{"formula": "InAlN2", "sg": "P3m1", "case": "+2% biaxial strain in the (0001) plane, other dimensions held", "xc": "DFT-PBE", "remark": "without LO-TO splitting", "highest zone-center phonon frequency [cm-1]": 662}
{"formula": "MgPSbZn2", "sg": "P4mm", "xc": "PET-OMat-S (machine-learned potential)", "remark": "without LO-TO splitting", "highest zone-center phonon frequency [cm-1]": 222}
{"formula": "Rb4HfPtBr12", "sg": "P-3m1", "xc": "SevenNet-0 (machine-learned potential)", "remark": "without LO-TO splitting", "highest zone-center phonon frequency [cm-1]": 200}
{"formula": "GeO8Si3", "sg": "C2/m", "xc": "DFT (r2SCAN)", "remark": "without LO-TO splitting", "highest zone-center phonon frequency [cm-1]": 931}
{"formula": "Al2B3GaN6", "sg": "P3m1", "case": "shear strain of +4.5% between the [11-20] and [1-100] directions", "xc": "DFT-PBEsol", "remark": "without LO-TO splitting", "highest zone-center phonon frequency [cm-1]": 1209}
{"formula": "lithium silver arsenide Li2AgAs", "sg": "Cmcm", "xc": "DFT-PBE", "remark": "without LO-TO splitting", "highest zone-center phonon frequency [cm-1]": 374}
{"formula": "SSeZr", "sg": "C2/m", "case": "+0.75% uniaxial deformation along [010]", "xc": "PBE+D3(BJ)", "remark": "without LO-TO splitting", "highest zone-center phonon frequency [cm-1]": 309}
{"formula": "hafnium zirconium molybdenum oxide Hf2ZrMoO8", "sg": "P2", "xc": "PET-OMat-S (machine-learned potential)", "remark": "without LO-TO splitting", "highest zone-center phonon frequency [cm-1]": 770}
{"formula": "CsCl-type PdLi", "sg": "Pm-3m", "case": "+2% biaxial strain in the (001) plane, other dimensions held", "xc": "DFT (r2SCAN)", "remark": "without LO-TO splitting", "highest zone-center phonon frequency [cm-1]": 363}
{"formula": "Cs2PtC2", "sg": "P-3m1", "case": "+4.5% uniaxial strain along [0001], other dimensions held", "xc": "DFT-PBEsol", "remark": "without LO-TO splitting", "highest zone-center phonon frequency [cm-1]": 1691, "measured": "unstrained Cs2PtC2 (P-3m1): highest zone-centre phonon = 1835 cm⁻¹ (powder, Raman)"}
{"formula": "InSScTe2", "case": "isolated sheet", "xc": "DFT (LDA)", "remark": "without LO-TO splitting", "highest zone-center phonon frequency [cm-1]": 281}
{"formula": "Pb2ZrSnO6", "sg": "I4mm", "xc": "SevenNet-l3i5 (machine-learned potential)", "remark": "without LO-TO splitting", "highest zone-center phonon frequency [cm-1]": 745}
{"formula": "B2 TiZn", "sg": "Pm-3m", "xc": "CHGNet 0.3.0 (machine-learned potential)", "remark": "without LO-TO splitting", "highest zone-center phonon frequency [cm-1]": 170}
{"formula": "rutile TiO2", "sg": "P42/mnm", "case": "+3% biaxial strain in the (100) plane", "xc": "DFT (LDA)", "remark": "without LO-TO splitting", "highest zone-center phonon frequency [cm-1]": 797, "measured": "unstrained TiO2 (rutile, P42/mnm): highest zone-centre phonon = 826 cm⁻¹ (B2g, highest Raman-active mode)"}
{"formula": "Ba-Al compound BaAl4", "sg": "I4/mmm", "case": "at p = 6 GPa", "xc": "optB88-vdW", "remark": "without LO-TO splitting", "highest zone-center phonon frequency [cm-1]": 367}
{"formula": "BrCs2I", "sg": "Fm-3m", "case": "+0.8% (001) biaxial strain", "xc": "DFT-PBE", "remark": "without LO-TO splitting", "highest zone-center phonon frequency [cm-1]": 60}
{"formula": "nickel cobalt boride NiCoB2", "sg": "Pmn21", "xc": "PET-OMat-S (machine-learned potential)", "remark": "without LO-TO splitting", "highest zone-center phonon frequency [cm-1]": 723}
{"formula": "P2SiSn", "sg": "P3m1", "xc": "DFT (r2SCAN)", "remark": "without LO-TO splitting", "highest zone-center phonon frequency [cm-1]": 516}
{"formula": "molybdenum sulfide MoS2", "case": "isolated sheet, -0.8% in-plane uniaxial strain perpendicular to the shortest lattice vector", "xc": "DFT-PBEsol", "remark": "without LO-TO splitting", "highest zone-center phonon frequency [cm-1]": 473}
{"formula": "lanthanum yttrium aluminum oxide LaYAl2O6", "sg": "P4/mmm", "xc": "DFT (r2SCAN)", "remark": "without LO-TO splitting", "highest zone-center phonon frequency [cm-1]": 803}
{"formula": "AsB4PSb2", "sg": "P3m1", "xc": "DFT-PBEsol", "remark": "without LO-TO splitting", "highest zone-center phonon frequency [cm-1]": 746}
{"formula": "sodium vanadium oxide Na3VO4", "sg": "I-42m", "case": "+2.4% (001) biaxial strain", "xc": "DFT-PBEsol", "remark": "without LO-TO splitting", "highest zone-center phonon frequency [cm-1]": 817}
{"formula": "1T-NbTe2", "sg": "P-3m1", "case": "shear strain of +1.12% between the [1-100] and [0001] directions", "xc": "optB88-vdW", "remark": "without LO-TO splitting", "highest zone-center phonon frequency [cm-1]": 245, "measured": "unstrained NbTe2 (monoclinic distorted 1T, C2/m): highest zone-centre phonon = 254.1 cm⁻¹ (Raman spectroscopy)"}
{"formula": "W-Co-Al compound W3Co8Al", "sg": "R3m", "xc": "PET-OMat-S (machine-learned potential)", "remark": "without LO-TO splitting", "highest zone-center phonon frequency [cm-1]": 411}